LDA gives h-BN ((0001)-plane biaxial strain: +1.2%) a theoretical minimum direct band gap of 4.319 eV. When BN (hexagonal layered, P63/mmc) is measured, the smallest direct gap is 6.36 eV (film, 300 K, photocurrent excitation spectroscopy).
HSE06 predicts that Zn5S4Te (P3m1) has a softest optical mode frequency at q = 0 (negative if unstable) of 23.62 1/cm.
PBEsol predicts that In3Al3P4As2 (P3m1) has a bulk modulus B of 71 GPa.
PET-OMAD-S+D3(BJ) (machine-learned potential) predicts that the silver titanium telluride Ag4TiTe4 (I-42m) (remark: without LO-TO splitting) has a highest Γ-point phonon frequency of 252 1/cm.
PBEsol gives TiPtCu2 (Cmcm) (remark: without LO-TO splitting) a highest Γ-point phonon frequency of 263 1/cm.
HSE06 gives SiSn (P63mc) a volume of 27.1 Å3/atom.
r2SCAN gives the sodium indium selenide NaInSe2 (R3m) a lattice parameter a of 3.973 Å, a c lattice constant of 21.49 Å, a ρ of 5.015 g/cm3 and an average nearest-neighbor distance of 2.839 Å.
TM gives the titanium hafnium aluminum carbide TiHf4AlC2 (P-6m2) a heat of formation of -0.63 eV per atom.
GFN1-xTB (tight binding) gives chalcopyrite AlGaP2 an E − E(R3m) of -7.16 meV per atom.
LDA gives Mn3Co intermetallic (Pm-3m) (remark: doubtful) a heat of formation of -0.05 eV per atom.
PET-MAD-S 1.6 (machine-learned potential) predicts that Ag4Hg (Immm) has a heat of formation of 0.02 eV per atom.
PBEsol predicts that PdIn6 intermetallic (P4/mmm) has a volume of 23.9 Å3/atom.
PET-MAD-S 1.6 (machine-learned potential) predicts that the barium hafnium fluoride BaHfF6 (R-3m) has a softest optical mode frequency at q = 0 (negative if unstable) of -66.47 1/cm.
r2SCAN gives K3CsSSe (R3m) a ρ of 2.563 g/cm3, an average nearest-neighbor distance of 3.282 Å, an average distance between Cs and its 4 nearest neighbours of 3.421 Å and an average distance between K and its 4 nearest neighbours of 3.344 Å.
HSE06 gives AgAl3 intermetallic (P4/nmm) a theoretical band gap Eg of 0.00 eV.
BLYP predicts that HfPt2Ga (P63/mmc) has a volume of 18.3 Å3/atom.
r2SCAN gives Ga2NSb (Cm) a softest optical mode frequency at q = 0 (negative if unstable) of 53.77 1/cm.
r²SCAN0 gives the indium sulfide In2S3 (R-3c) a theoretical minimum direct band gap of 2.652 eV. Measurements on In2S3 (β, tetragonal, spinel type, I41/amd) find a smallest direct gap of 2.03 eV.
BLYP predicts that the cesium cobalt phosphide CsCo2P2 (I4/mmm) (remark: without LO-TO splitting) has a highest Γ-point phonon frequency of 353 1/cm.
BEEF-vdW predicts that ZrBa2Li2Se3S2 (C2/m) has a hole effective mass mh* harmonically averaged over directions of 0.805 m_0.
PBEsol gives Sr2Ru4SiGe3 (Amm2) (remark: doubtful: it relaxed to a cell whose proportions differ from the given one's by over 8%) a bulk modulus B of 91 GPa.
HSE06 gives TlCs4I4Cl (I4) a lattice parameter a of 11.83 Å, a c lattice constant of 7.776 Å, a ρ of 3.901 g/cm3, an average nearest-neighbor distance of 3.455 Å, a d_min(Tl–first shell) of 3.008 Å and a maximum first-shell bond length around thallium of 3.008 Å.
PET-OMat-S (machine-learned potential) predicts that the iron platinum boride FePt3B2 (Fmm2) (remark: without LO-TO splitting) has a highest Γ-point phonon frequency of 360 1/cm.
TASK gives Bi2Se3 (R-3c) (on the lattice of Bi2S3) a theoretical band gap Eg of 1.16 eV. Experimentally, unstrained Bi2Se3 (rhombohedral, R-3m) has a band gap of 0.3 eV (single crystal).
PBEsol predicts that zinc-blende BeO (remark: doubtful: two programs disagree under PBEsol) has an αV/3 (300 K) of 4.329 ×10⁻⁶ K⁻¹ and a thermodynamic Grüneisen parameter γth at room temperature of 0.913. In experiments on BeO (P63mc), the linear thermal expansion coefficient is 9 10⁻⁶/K (average value). In experiments on BeO (bromellite, P63mc), the Grüneisen parameter is 1.27 (298 K).
HSE06 gives the calcium tin oxide CaSn2O5 (Cmcm) a theoretical band gap Eg of 3.29 eV.
HSE06 gives B4 MgSe ((10-10)-plane biaxial strain: -1.5%) a theoretical minimum direct band gap of 3.618 eV, an E_strain of 2.592 meV per atom and a mean in-plane normal stress in the tension-positive convention of -1.047 GPa. Experiment gives unstrained MgSe (zinc blende, F-43m) a band gap of 4.05 eV (300 K).
PBEsol gives the indium gallium antimonide InGa3Sb4 (Pmm2) a softest optical mode frequency at q = 0 (negative if unstable) of 39.82 1/cm, a Tr(κL)/3 at room temperature of 12.94 W/mK and an average κL at room temperature (isotopically pure) of 13.06 W/mK.
PBEsol gives BaCa3Sn8 intermetallic (R32) (remark: without LO-TO splitting) a highest Γ-point phonon frequency of 182 1/cm.
PET-OMat-S (machine-learned potential) gives the magnesium mercury zinc telluride MgHg2ZnTe4 (I-42m) a bulk modulus B of 36 GPa.
AM05 predicts that LiScSe2 (R-3m) has a heat of formation of -1.67 eV per atom.
HSE06 gives In3GaAl2As6 (P-4m2) (on the lattice of In3GaAl2Sb6) a theoretical band gap Eg of 0.00 eV.